Calculated properties

TiMnSi2(1 0 0) slab in Pmn21, t_film = 3.8 Å by DFT (PBEsol) -> density of states N(E) averaged over approximately E_F ± 0.2 eV 1.017 states/eV per atom, near-E_F spin polarization 4.61 %, highest spin magnetic moment among all atomic sites 2.015 μB
Sc2YN3 in I4/mmm, (110) surface, 9.3 Å film by DFT (PBEsol) -> mean nearest-neighbour (NN) spacing 2.209 Å, height difference between the highest and lowest nuclei in the film 7.130 Å, shortest nearest-neighbor distance 2.148 Å
hexagonal LiO in P63/mmc by MACE-MPA-0 (machine-learned potential) -> mean atomic volume 8.7 Å3/atom [expt.: volume = 8.37 Å³/atom (diffraction)]
CaPbHfTiO6 in Pm by mBJ (remark: doubtful) -> effective mass of electrons 1.51 m₀